Computed values

Sb2Te2Se (Immm) / PBEsol+D3(BJ) / V/N: 28.7 Å³ per atom [lab value: Sb2Te2Se (R-3m): volume 30.32 Å³/atom (302 K, diffraction)]
elemental phosphorus (P42/mnm) / r2SCAN+D3(BJ) (remark: doubtful) / V/N: 18.3 Å³ per atom [lab value: P (Cmce): volume 19.03 Å³/atom (293 K, diffraction)]